{"formula": "CdHgSe2", "sg": "R3m", "xc": "Stillinger-Weber (force field)", "G_Hill [GPa]": 24.60, "modulus of elasticity (Hill average) [GPa]": 63.85, "elastic stiffness coefficient c11 [GPa]": 88.25, "elastic stiffness coefficient c12 [GPa]": 36.15, "elastic stiffness coefficient c13 [GPa]": 33.38, "elastic stiffness coefficient c33 [GPa]": 91.10}
{"formula": "β-Y2Si2O7", "sg": "C2/m", "case": "+1.6% uniaxial deformation along [001]", "xc": "MACE-MPA-0 (machine-learned potential)", "average volume per atom [Å3/atom]": 13.5, "experiment": "unstrained Y2Si2O7 (C2/m): volume 12.92 Å³/atom (280 K, diffraction)"}
{"formula": "HfSnS4", "sg": "P4/mmm", "case": "pressure: 1 GPa", "xc": "PBE", "density of electronic states g(E) within roughly 0.2 eV on either side of the Fermi level [states/eV per atom]": 0.520}
{"formula": "KLaSn2O6", "sg": "P4/mmm", "case": "(110) in-plane biaxial strain of +1.5%, no out-of-plane cell relaxation", "xc": "PBEsol+D3(BJ)", "calculated E_gap [eV]": 1.41}